compound & space group & system & observed & method & remark & result \\
\hline
Bi$_{2}$RaO$_{6}$ & P$\bar{3}$1m, no. 162 & - & - & PBEsol & - & mean electron effective mass 0.38 electron masses \\
Ba2MnS4 & Fmmm & - & - & r2SCAN & not the ground state & net magnetic moment 0.00 μB per atom \\
ordered Cs$_{0.5}$K$_{0.5}$IO$_{3}$ & Pm, no. 6 & - & - & BLYP & - & theoretical band gap 3.13 eV \\
Ti$_{2}$ZrBa$_{3}$O$_{9}$ & Pmm2, no. 25 & at 3 GPa & - & PBEsol & doubtful & hole mass (harmonic mean over directions) 1.261 m_e \\
CoMn$_{2}$Ge & F$\bar{4}$3m, no. 216 & at 4 GPa & - & PBEsol+DMFT & - & largest lasting moment of a d shell in the paramagnet 2.931 μB; largest instantaneous moment of a d shell 3.222 μB \\
C$_{6}$H$_{8}$N$_{2}$ & P2$_{1}$/c, no. 14 & - & - & r2SCAN+D3(BJ) & - & theoretical band gap 2.83 eV \\
Ru$_{8}$Nb & I4/mmm, no. 139 & - & - & PET-MAD-S 1.6 (machine-learned potential) & - & shear modulus (Hill average) 109.5 GPa; Young's modulus (Hill average) 286.2 GPa; elastic constant C11 424.0 GPa; elastic constant C12 120.3 GPa; elastic constant C13 201.2 GPa; elastic constant C33 335.0 GPa \\
TaFeSr$_{2}$O$_{6}$ & Fm$\bar{3}$m, no. 225 & - & TaFeSr2O6 (P21/c): volume = 12.57 Å³/atom (diffraction) & r2SCAN & - & volume 12.6 Å³ per atom \\
MgSiB4 & P6/mmm & - & - & HSE06 & - & density of states within about 0.2 eV of the Fermi level 0.121 states/eV per atom \\
Y4FeRuCo2 & Pm & - & - & HSE06 & - & theoretical band gap 0.00 eV \\
Al$_{2}$Ga$_{3}$In$_{2}$P$_{7}$ & R3m, no. 160 & +1.5% uniaxial strain along [1-100] & - & r2SCAN & - & volume 22.0 Å³ per atom \\
chlorotrifluorosilane & Cmc2$_{1}$, no. 36 & at 3 GPa & - & LDA & - & theoretical smallest direct gap 6.903 eV \\
RuAl$_{2}$ & P4/mmm, no. 123 & - & RuAl2 (Fddd): density = 6.206 g/cm³ (X-ray) & r2SCAN & - & density 5.152 g/cm³; mean distance to the nearest neighbour 2.533 Å; lattice constant a 4.193 Å; lattice constant c 2.841 Å; mean distance from the Ru site to its 10 nearest neighbours 2.594 Å \\
CdMg$_{5}$S$_{2}$Se$_{4}$ & P1, no. 1 & - & - & r2SCAN & - & volume 25.4 Å³ per atom \\
lead iodide & Pnma, no. 62 & - & PbI2 (phase not stated): band gap = 2.5 eV (bulk) & HSE06 & - & theoretical band gap 3.01 eV \\
Bi$_{3}$SbO$_{2}$S$_{4}$ & Cm, no. 8 & - & - & PBEsol & - & volume 22.0 Å³ per atom \\
Ag$_{3}$Ni$_{12}$Pd & P4/mmm, no. 123 & - & - & PBEsol+DMFT & - & largest lasting moment of a d shell in the paramagnet 0.412 μB; largest instantaneous moment of a d shell 1.029 μB; mass enhancement of the quasiparticles 2.734 \\
AlB$_{3}$N$_{2}$As$_{2}$ & Pmm2, no. 25 & - & - & r2SCAN+D3(BJ) & - & volume 14.3 Å³ per atom \\
calcium thiosilicate & P2$_{1}$/m, no. 11 & on the lattice of Sr2SiS4 & - & GLLB-SC & doubtful & hole mass (harmonic mean over directions) 1.021 m_e \\
SbNi$_{8}$CuSn$_{2}$ & P3m1, no. 156 & - & - & HSE06 & - & density of states within about 0.4 eV of the Fermi level 0.417 states/eV per atom \\
WTa3S8 & P-6m2 & - & - & r2SCAN+rVV10 & - & density of states within about 0.4 eV of the Fermi level 0.468 states/eV per atom \\
BiNa$_{2}$CsSe$_{4}$ & I$\bar{4}$2m, no. 121 & - & - & PBEsol & - & elastic constant C33 18.95 GPa; elastic constant C44 5.05 GPa; Poisson's ratio (Hill average) 0.338; longitudinal speed of sound in a polycrystal 2.441 km/s; transverse speed of sound in a polycrystal 1.206 km/s; elastic Debye temperature 124.9 K \\
PbPtBa & P2$_{1}$3, no. 198 & - & - & PBEsol & - & formation energy -0.60 eV per atom \\
Li$_{4}$Sc$_{3}$Si$_{4}$ & Immm, no. 71 & on the lattice of Sc3Cu4Si4 & - & r2SCAN & - & mean distance to the nearest neighbour 2.499 Å; mean distance from the Li site to its 5 nearest neighbours 2.418 Å \\
fcc Ar & Fm-3m & - & - & rVV10 & doubtful & hole mass (harmonic mean over directions) 2.309 m_e \\
SnCoRhTi & R3m, no. 160 & - & - & PBEsol & - & lattice constant a 4.354 Å; lattice constant c 10.68 Å; density 9.332 g/cm³; mean distance to the nearest neighbour 2.655 Å \\
C12H16CdN2O8 & C2/m & at 6 GPa & - & HSE06+D3(BJ) & - & theoretical smallest direct gap 4.456 eV; hole mass (harmonic mean over directions) 2.275 m_e \\
Ag$_{4}$AuEr & F$\bar{4}$3m, no. 216 & - & - & r2SCAN & not the ground state & theoretical band gap 0.00 eV \\
Hg6S4SeTe & P3m1 & -2% uniaxial strain along [11-20] & - & PBEsol & - & volume 27.4 Å³ per atom \\
Mo2Al3 & I4/mmm & - & - & r2SCAN & - & density 5.937 g/cm³; mean distance to the nearest neighbour 2.632 Å; lattice constant a 3.327 Å; lattice constant c 13.79 Å; mean distance from the Mo site to its 8 nearest neighbours 2.687 Å \\
Al$_{6}$Ba$_{4}$O$_{12}$S & I$\bar{4}$3m, no. 217 & - & - & MACE-MPA-0 (machine-learned potential) & - & bulk modulus 69 GPa \\
TlInF$_{6}$ & R$\bar{3}$, no. 148 & - & - & LDA & doubtful: it includes the strain energy of another functional's geometry & formation energy -2.31 eV per atom \\